DFT results

[LDA] Si3C (space group Cmcm), neutral C vacancy, 32-atom cell: N(E) within ~0.4 eV of EF = 0.150 states/eV per atom
[r2SCAN+SOC] Ga5Zr3(100) slab (space group Cmcm, no. 63), 8.8 Å slab (remark: doubtful: it includes the strain energy of another functional's geometry): E_surf = 2.04 J m⁻²
[PBEsol] AlFe2Ti(110) slab (space group Fm-3m, no. 225), 6.1 Å slab: calculated band gap = 0.00 eV
[r2SCAN+D3(BJ)] TiHfSSe3 (space group C2/m, no. 12), 2D sheet, layer number N = 1: ΔHf = -1.40 eV/atom
[PBEsol] Ni4Pt3Co2 (space group C2/m, no. 12): bulk modulus K = 246 GPa
[PET-OMat-S (machine-learned potential)] PdCu3Ir4 (space group C222, no. 21): average volume per atom = 13.7 Å³/atom
[PBEsol] Cd2SeTe (space group Pm): calculated maximum gap around the Fermi energy = 0.202 eV, calculated E_gap (HOMO-LUMO) = 0.202 eV
[HSE06] InAgRbCl6 (space group C2, no. 5): N(E) within ~0.2 eV of EF = 0.584 states/eV per atom
[rev-vdW-DF2] Sb2SeTe2 (space group C2/m, no. 12), 2D sheet, layer number N = 1: ΔHf = -0.10 eV/atom
[LDA] CdHg4SeTe4 (space group Imm2), (010) surface, 9.1 Å film: calculated Eg (direct) = 0.713 eV
[SCAN] delafossite YCuO2 (space group R-3m), Ta substituting for Y, 1 in 7 (remark: doubtful: it includes the strain energy of another functional's geometry): substitutional energy = 5.46 eV
[PBEsol+D3(BJ)] AlInTe3 (space group P2_1/c, no. 14): effective mass of electrons = 0.60 m₀
[PBEsol] Sc2PdCu2, (110) film, about 12 Å thick (on the ordered crystal's own axes), with Ag for the outermost Cu: work function φ = 4.05 eV
[HSE06] AlGaLa (space group P6_3/mmc, no. 194), Si on the Al site, 1 out of 8: N(E) within ~0.4 eV of EF = 0.418 states/eV per atom
[HISS] Mo4W5(100) slab (space group C2/m, no. 12), 18.9 Å slab: work function φ = 3.88 eV
[HSE12s] PdNbSi(010) slab (space group Pnma, no. 62), 5.6 Å slab: calculated band gap = 0.00 eV
[HSE06] Ga5IrZr (space group P4/mmm, no. 123), neutral Ir-on-Ga antisite defect (12-fold site), 28-atom supercell, elemental reference states (remark: doubtful: it includes the strain energy of another functional's geometry): E_form = -2.25 eV
[CAM-B3LYP] Cr2MnSrO8 (space group P-3, no. 147) (remark: not the ground state): calculated maximum gap around the Fermi energy = 5.262 eV, calculated E_gap (HOMO-LUMO) = 5.262 eV, maximum site-projected spin moment = 4.255 Bohr magnetons
[PET-OMat-S (machine-learned potential)] Cu3Au-type Ni3Mn, Ir on the Ni site, 1 out of 24: substitutional energy = -0.02 eV
[optB88-vdW] W2Ta3N5 (space group Amm2, no. 38): N(E) within ~0.4 eV of EF = 0.356 states/eV per atom
[LDA] NbTa2HfC4(11-20) slab (space group R3m, no. 160), 7.9 Å slab: work function φ = 3.83 eV
[mBEEF] CuUPO (space group P4/nmm, no. 129): N(E) within ~0.2 eV of EF = 1.162 states/eV per atom, spin polarisation of the electronic states near the Fermi level = 97.77 %, maximum site-projected spin moment = 2.073 Bohr magnetons; vs lab value: ordered moment 2.42 μB (for U, 2 K, neutron powder diffraction)
[LDA] NbZrSe4 (space group P2/m, no. 10), 2D sheet, layer number N = 1: N(E) within ~0.2 eV of EF = 0.462 states/eV per atom
[HSE06] Pd5AuAl6 (space group P2/m): N(E) within ~0.4 eV of EF = 0.223 states/eV per atom
[HSE12s] In2Ti6N(10-10) slab (space group P-3m1, no. 164), 5.1 Å slab: work function φ = 4.12 eV
[r2SCAN+D3(BJ)] MgI2 (space group R-3m), sheet, 3 layers: cleavage energy = 0.20 J m⁻²
[r2SCAN] PtFe3 (space group P6_3/mmc, no. 194): cell parameter a = 5.223 Å, unit-cell parameter c = 8.884 Å, calculated density = 11.48 g/cm³, avg. NN distance rNN = 2.608 Å, min. internuclear distance = 2.602 Å
[LDA] NbTaS4 (space group C2/m, no. 12) (remark: doubtful: it includes the strain energy of another functional's geometry): ΔHf = -1.34 eV/atom
[SOGGA] SnCuPd4(010) slab (space group C2/m, no. 12), 4.3 Å slab: work function φ = 4.66 eV
[r2SCAN] La5NS4(110) slab (space group I4/mmm, no. 139), 8.6 Å slab: E_surf = 0.53 J m⁻²
[PBEsol] Mg6TeSe5 (space group C2/m, no. 12): transverse wave speed cT in a polycrystalline solid = 3.076 km/s, elastic Debye temperature θD = 366.5 K
[LDA] W5V4(100) slab (space group I4/mmm, no. 139), 9.2 Å slab: work function φ = 4.07 eV